- Ir-Ag-Cu compound IrAgCu in Imm2, at 3 GPa: DFT (LDA) average volume per atom 13.6 Å³ per atom
- Sr2SnRuO6 in P4/mmm: SevenNet-l3i5 (machine-learned potential) G_VRH 70.48 GPa, Young's modulus (Voigt–Reuss–Hill average) 183.2 GPa, elastic modulus C11 256.4 GPa, elastic modulus C12 128.2 GPa, elastic modulus C13 92.33 GPa, elastic modulus C33 240.3 GPa
- TaW3Ge2Si6 in Cm: DFT (PBEsol) average volume per atom 14.0 Å³ per atom
- zirconium titanate in I-4m2, +2% biaxial strain in the (001) plane: PET-MAD-S 1.6 (machine-learned potential) strain energy 8.368 meV per atom, average in-plane stress (σ_xx + σ_yy)/2 (tensile > 0) 5.194 GPa
- Eu-Pd-Al compound Eu6Pd7Al16 in Fm-3m: PBE+U net magnetization 1.52 μ_B/atom
- Ca2ZrHfO6 (calcium zirconium hafnium oxide) in R3m: MACE-MPA-0 (machine-learned potential) (remark: without LO-TO splitting) highest Γ-point phonon frequency 816 1/cm
- WZ aluminum arsenide: DFT (LDA) G_VRH 39.67 GPa, Young's modulus (Voigt–Reuss–Hill average) 101.3 GPa, elastic modulus C11 134.6 GPa, elastic modulus C12 53.20 GPa, elastic modulus C13 38.40 GPa; vs experiment: AlAs (F-43m): shear modulus 44 GPa, Young's modulus 116 GPa
- AuSn8Sb (gold tin antimonide) in C222, -0.75% biaxial strain in the (010) plane: vdW-DF-cx calculated VBM–CBM gap 0.00 eV
- C40 molybdenum disilicide, +2.4% uniaxial strain along [1-100], other dimensions held: HSEsol calculated smallest valence-to-conduction band gap at the same k-point 0.979 eV
- lithium aluminate in I4/mmm, at 8 GPa: r2SCAN+D3(BJ) calculated density 2.787 g cm⁻³, ⟨d_NN⟩ 1.792 Å, average nearest-neighbor distance at the 4-coordinate Li site 1.792 Å; vs experiment: LiAlO2 (phase not stated) at ambient pressure: density 2.554 g/cm³
- Hf2Ti2VN5 in R-3m: DFT (PBE) near-Fermi-level density of states (DOS, window half-width ≈ 0.2 eV) 0.471 states/eV per atom
- W2MoO9 (tungsten molybdenum oxide) in Cmmm: WC calculated smallest valence-to-conduction band gap at the same k-point 0.974 eV
- gallium(II) sulfide in P63mc, on the lattice of GaSe: HSE06@PBE calculated VBM–CBM gap 1.59 eV; vs experiment: unstrained GaS (P63/mmc): band gap 2.53 eV
- PdNiGe2 (palladium nickel germanide) in Pmn21, -1% uniaxial strain along [001]: DFT (PBEsol) average volume per atom 14.5 Å³ per atom
- LaAlTa2S8 (lanthanum aluminum tantalum sulfide) in Cm, -3% biaxial strain in the (001) plane, other dimensions held: DFT (PBE) calculated smallest valence-to-conduction band gap at the same k-point 0.943 eV
- LaPb2NbO6 (lanthanum lead niobium oxide) in Amm2: DFT (PBE) formation energy from the elements -2.25 eV atom⁻¹
- SrCaNb2O6 (strontium calcium niobium oxide) in P4/mmm: DFT (LDA) calculated density 5.433 g cm⁻³, ⟨d_NN⟩ 2.148 Å, lattice constant a 5.619 Å, c 3.964 Å, average nearest-neighbor distance at the 6-coordinate Nb site 1.985 Å
- MnZnO2 (manganese zinc oxide) in Pmc21, -1% biaxial strain in the (001) plane: PET-OMat-S (machine-learned potential) strain energy 1.300 meV per atom, average in-plane stress (σ_xx + σ_yy)/2 (tensile > 0) -1.584 GPa
- BaAlGeH in P3m1: DFT (PBEsol) calculated density 4.784 g cm⁻³, ⟨d_NN⟩ 2.148 Å, lattice constant a 4.328 Å, c 5.093 Å, average nearest-neighbor distance at the 3-coordinate Ba site 2.571 Å; vs experiment: a = 4.345 Å (powder diffraction)
- C40 chromium disilicide, at 4.5 GPa: B3LYP calculated VBM–CBM gap 1.64 eV; vs experiment: CrSi2 (P6222) at ambient pressure: band gap 0.36 eV (single crystal, indirect, optical)
- chalcopyrite copper gallium diselenide in I-42d, +0.5% uniaxial strain along [001]: hybrid DFT (HSE06) calculated VBM–CBM gap 1.36 eV; vs experiment: unstrained CuGaSe2 (chalcopyrite, I-42d): band gap 1.67 eV (direct)
- TiSnTeSSe2, two-dimensional crystal, +1% biaxial strain in its plane: rSCAN IP 5.91 eV
- Pd-Ni compound PdNi7 in Pmmm, +0.75% biaxial strain in the (001) plane: SevenNet-0 (machine-learned potential) average volume per atom 11.5 Å³ per atom
- calcium fluoride in Fm-3m: DFT (PBE) hole effective mass (harmonic mean over directions) 1.849 m_e
- ZrVN2 (zirconium vanadium nitride) in Imm2: DFT (r2SCAN) near-Fermi-level density of states (DOS, window half-width ≈ 0.2 eV) 0.216 states/eV per atom, average Fermi velocity 1.819 10⁵ m/s, spin polarization near E_F -62.78 %, maximum site-projected spin moment 0.688 μ_B
- ZrGeN2 in R-3m: DFT (PBEsol) average volume per atom 12.6 Å³ per atom
- Bi3FeO6 (bismuth iron oxide) in P31c: PBE+U maximum site-projected spin moment 4.130 μ_B
- Hg2Zn2SeSTe2 in P3m1, +1.5% uniaxial strain along [0001]: Stillinger-Weber (force field) strain energy 1.347 meV per atom, σ (uniaxial, tension positive) 1.062 GPa
- Ag-In compound AgIn in P4/mmm, started as P4/mmm: DFT (PBEsol) average volume per atom 19.6 Å³ per atom
- VNbO4 (vanadium niobium oxide) in Pmma, +3% uniaxial strain along [010]: hybrid DFT (HSE06) maximum site-projected spin moment 1.159 μ_B
- L21 Co2FeSi: SevenNet-l3i5 (machine-learned potential) average volume per atom 11.1 Å³ per atom
- Ti-Ni-Ag compound TiNi2Ag in Fm-3m: MACE-MPA-0 (machine-learned potential) formation energy from the elements -0.11 eV atom⁻¹